DFT results

According to GGA-PBEsol, Ag2Cu2Al (Imm2, no. 44) (-1% uniaxial strain along [100]) has a volume per atom of 14 A^3/atom. At the GGA-PBEsol level, PbTaNbV2O11 (R3m, no. 160) shows a volume per atom of 15 A^3/atom. According to r²SCAN, Nb6V (C2/m, no. 12) has a volume per atom of 17 A^3/atom. At the GGA-PBEsol level, cubic perovskite potassium metatantalate (-0.5% biaxial strain in the (110) plane) shows a volume per atom of 13 A^3/atom. When unstrained KTaO3 (Pm-3m) is measured, the volume is 12.69 Å³/atom (298 K, diffraction). At the r²SCAN level, Mg3Y2CuAu (P1, no. 1) shows a volume per atom of 23 A^3/atom. According to GGA-PBEsol, SnBi2Se2Te2 (I-4m2, no. 119) has a volume per atom of 31 A^3/atom. According to PET-OMAD-S (machine-learned potential), Nb2MoO8 (Cmm2, no. 35) (+3% biaxial strain in the (001) plane) has a volume per atom of 15 A^3/atom. According to GGA-PBEsol, ordered GaSb0.5P0.5 (Pmc21, no. 26) has a volume per atom of 24 A^3/atom. According to r2SCAN+rVV10, La2Pt8NiPd (P-6m2, no. 187) has a volume per atom of 18 A^3/atom. At the PET-OMat-S (machine-learned potential) level, BaSrRhSi (R3m, no. 160) shows a volume per atom of 34 A^3/atom. At the CHGNet 0.3.0 (machine-learned potential) level, TiSi3NbC5 (P3m1, no. 156) shows a volume per atom of 12 A^3/atom. At the r2SCAN+rVV10 level, SrPbZr3O8 (Cm, no. 8) shows a volume per atom of 15 A^3/atom. At the PET-OMat-S (machine-learned potential) level, Ni4CuSe8 (F-43m, no. 216) shows a volume per atom of 20 A^3/atom. At the OFR2 level, Mo2Al3 (I4/mmm, no. 139) (+1.2% biaxial strain in the (001) plane) shows a volume per atom of 15 A^3/atom. According to r²SCAN, NiWAs2 (P63/mmc) has a volume per atom of 15 A^3/atom. At the rSCAN level, L12 Pd3Sn shows a volume per atom of 16 A^3/atom. Experimentally, it has a volume of 15.71 Å³/atom (diffraction).